Simulation summary

compound & space group & method & remark & result & measured \\
\hline
Tl2NiGeO5 & P1, #1 & r²SCAN+U & - & magnetic moment per atom 0.00 μB/atom & - \\
AgTaS3 & P-1, #2 & r²SCAN & - & cell volume per atom 21.6 Å^3/atom & AgTaS3 (Cmc21): volume 18.39 Å³/atom (diffraction) \\
AuIn2Sn & P-3m1, #164 & GGA-PBEsol & - & E_f -0.16 eV per atom & - \\
RuIr3O8 & Immm, #71 & r²SCAN & - & bulk modulus 289 GPa & - \\
scheelite-type holmium chromate & - & r²SCAN+U & 4f moments left out; the magnetic order is undecided & magnetic moment per atom 0.00 μB/atom & - \\
SrCaMoO5 & P21, #4 & r²SCAN & - & density 4.51 g cm⁻³; signed distance to the hull of all other phases (positive above) 95 meV per atom; cohesion energy 5.75 eV per atom & - \\
MnCo2Al2B & P63/mmc, #194 & r²SCAN & - & maximum magnetic moment on an individual atom 3.27 Bohr magnetons; μ_0M_s 0.78 T; absolute spin polarisation at the Fermi level 27 %; E(lowest non-FM order) − E(FM) 8.8 meV per magnetic atom & - \\
ordered Sc0.8In0.2N & P4/nmm, #129 & r²SCAN & - & density 4.34 g cm⁻³; signed distance to the hull of all other phases (positive above) 43 meV per atom; cohesion energy 5.97 eV per atom; N(EF) 0.06 per eV per atom & - \\